{"compound": "ZnCdTe2", "space_group": "R3m", "system": "aluminum replacing cadmium, 25% Al substitution", "method": "revPBE+D3(BJ)", "calculated maximum bandgap in the neighbourhood of the Fermi energy [eV]": 0.908, "calculated HOMO-LUMO gap [eV]": 0.000}
{"compound": "Y2TaNbO8", "space_group": "P2", "method": "PBE", "calculated maximum bandgap in the neighbourhood of the Fermi energy [eV]": 3.564, "calculated HOMO-LUMO gap [eV]": 3.564}
{"compound": "BiSnSbTe4", "space_group": "R3m", "system": "neutral bismuth-on-antimony antisite, periodic cell with 28 atoms", "method": "PBE0", "calculated maximum bandgap in the neighbourhood of the Fermi energy [eV]": 1.077, "calculated HOMO-LUMO gap [eV]": 1.077}
{"compound": "gadolinium oxyselenide", "space_group": "P-3m1", "method": "HSE06+D3(BJ)", "calculated maximum bandgap in the neighbourhood of the Fermi energy [eV]": 3.161, "calculated HOMO-LUMO gap [eV]": 3.161, "max. atomic spin moment ms [μB]": 6.849, "measured": "band gap 3.6 eV (powder)"}